DFT results

trigonal Os4B4H (P-3m1) by r2SCAN -> V/N 9.4 A^3/atom
Tl2PdTeS (Pmc21) by r2SCAN+rVV10 -> V/N 26.3 A^3/atom
orthorhombic Ra2SbTe2F3 (Aem2) by r2SCAN+rVV10 -> V/N 28.4 A^3/atom
trigonal V2Os (P-3m1) by r2SCAN -> V/N 13.3 A^3/atom
Mg2Ga3AlN4 (P3m1) by HSE06 -> V/N 11.5 A^3/atom
CsLi2TlBr4 (P-4m2) by r2SCAN -> V/N 30.5 A^3/atom
tetragonal lanthanum fluoride selenide by r2SCAN -> V/N 20.6 A^3/atom
SnSb2Te4 (R-3m) by r2SCAN+rVV10 -> V/N 32.5 A^3/atom [experiment: volume 31.94 Å³/atom (diffraction)]
RaHI (P4/nmm) by r2SCAN+rVV10 -> V/N 30.8 A^3/atom
orthorhombic SrCaZnO3 (Cmcm) by r2SCAN -> V/N 15.3 A^3/atom
orthorhombic antimony(III) oxide (Sb2O3) (Cmc2_1) by r2SCAN+rVV10 -> V/N 17.2 A^3/atom [experiment: Sb2O3 (Fd-3m): volume 17.10 Å³/atom (diffraction)]
monoclinic AgI2Cl (Cm) by r2SCAN+rVV10 -> V/N 32.2 A^3/atom
hexagonal silica (SiO2) (P6/mmm) by HSE06 -> V/N 16.9 A^3/atom [experiment: SiO2 (P3221): volume 12.58 Å³/atom (298 K, diffraction)]
hexagonal LiEr3SiS7 (P6_3) by r2SCAN+rVV10 -> V/N 19.2 A^3/atom
Cs2(CN)(N3) (Pnma) by r2SCAN -> V/N 24.7 A^3/atom
tetragonal Li2Ba3Ag2Au2 (I4/mmm) by PBE -> V/N 28.5 A^3/atom
monoclinic KGeBrF2 (P2_1) by r2SCAN+rVV10 -> V/N 24.3 A^3/atom
cubic NaWO3 by r2SCAN+rVV10 -> V/N 11.6 A^3/atom [experiment: volume 11.41 Å³/atom (diffraction)]
tetragonal technetium trioxide (TcO3) (P4/nmm) by r2SCAN -> V/N 13.1 A^3/atom
tetragonal SrCdGeO4 (I-4) by HSE06 -> V/N 15.6 A^3/atom
Mn2ZnAs2 (C2/m) by r2SCAN+rVV10 -> V/N 19.7 A^3/atom [experiment: Mn2ZnAs2 (P-3m1): volume 19.13 Å³/atom (diffraction)]
orthorhombic Pt3Ge2 (Cmcm) by r2SCAN -> V/N 16.2 A^3/atom [experiment: Pt3Ge2 (Pnma): volume 15.83 Å³/atom (diffraction)]
cubic TmHg4Tl3 (Im-3m) by r2SCAN -> V/N 26.0 A^3/atom
tetragonal CaPdH2 (P4/mmm) by PBEsol -> V/N 11.7 A^3/atom